formula  symmetry  case  functional  result  measured
ZnSnSb2  I-42d  (110) surface, 8.9 Å film  HSE03  ionization energy 4.74 eV  -
SiH  P-3m1  sheet, 1 layer  DFT-r2SCAN  electron affinity 2.82 eV  -
CoO$_2$Pt delafossite  -  -  DFT-PBE  lattice constant a 2.853 Å; lattice constant c 17.93 Å  a = 2.82, c = 17.8 Å (delafossite)
rhombohedral ordered In$_{0.5}$Al$_{0.5}$BP$_2$  R3m  neutral vacancy on the In sublattice (VIn), 32-atom simulation cell, with respect to the elemental phases  DFT-r2SCAN  defect formation energy 0.27 eV  -